First-principles data

PW91 run on Sn₇Si (No. 156) (remark: doubtful: it includes the strain energy of another functional's geometry) finished: E_form = 0.09 eV atom⁻¹
BLYP run on NaCl-type scandium monosulfide, under biaxial strain of -1.5% in the (110) plane finished: atomic volume = 18.4 A^3/atom [measured: unstrained ScS (Fm-3m): volume 17.23 Å³/atom (diffraction)]
PET-OMAD-S (machine-learned potential) run on Al7PAs5Sb (R3m) finished: E_form = -0.38 eV atom⁻¹
r2SCAN meta-GGA run on LaYTi₂O₆ (No. 225) (remark: doubtful: it includes the strain energy of another functional's geometry) finished: E_form = -3.40 eV atom⁻¹
GW (G0W0 from PBE) run on GeSi3O8 (Cmmm) finished: calculated minimum direct band gap = 6.632 eV
DFT-LDA run on K2SrCdSb2 (Pmc21) finished: calculated bandgap = 0.17 eV
HSE06@PBE run on WSeTe (No. 156), -3.6% (0001) biaxial strain, out-of-plane dimension fixed finished: calculated minimum direct band gap = 1.165 eV
r2SCAN meta-GGA run on LuPdBi (No. 216), using the LuNiBi cell parameters (remark: doubtful) finished: calculated minimum direct band gap = 0.359 eV
PET-OMAD-S+D3(BJ) (machine-learned potential) run on GaAlN₂ (No. 156), under biaxial strain of -2% in the (0001) plane finished: atomic volume = 10.4 A^3/atom
DFT-LDA run on HgZnSeTe (No. 156) finished: E_form = -0.29 eV atom⁻¹
PET-OMAD-S (machine-learned potential) run on LuAuSn (No. 216), under uniaxial strain of -0.8% in the [001] direction finished: strain energy = 0.490 meV atom⁻¹, longitudinal stress in uniaxial tension (+) or compression (−) = -0.817 GPa
DFT (PBE) run on Mn₅Ni₁₀In₄Sb (No. 166) finished: maximum local spin moment = 3.580 Bohr magnetons
r2SCAN meta-GGA run on NbTi₅C₂N₂ (No. 5), under biaxial strain of -2% in the (001) plane finished: density of electronic states g(E) within roughly 0.2 eV on either side of the Fermi level = 0.561 states/eV per atom, strain energy = 14.59 meV atom⁻¹, average in-plane normal stress (+ tensile, − compressive) = -10.02 GPa
DFT (PBEsol) run on α-lithium nitride, under biaxial strain of -0.5% in the (0001) plane (remark: doubtful) finished: orientationally averaged electronic relative permittivity ε_r,∞ = 5.981, n_∞ (orientational average) = 2.446 [measured: unstrained Li3N (P6/mmm): refractive index 2.12 (at 589 nm, only one index listed)]
DFT (PBE) run on Fe₃Rh (No. 225), using the Fe₃Al cell parameters finished: total magnetic moment per atom = 2.21 μB per atom [measured: unstrained Fe0.75Rh0.25 (alloy): saturation moment per atom 2.39 μB (0 K)]
MACE-MPA-0 (machine-learned potential) run on GeSi₅C₆ (No. 156) finished: atomic volume = 10.8 A^3/atom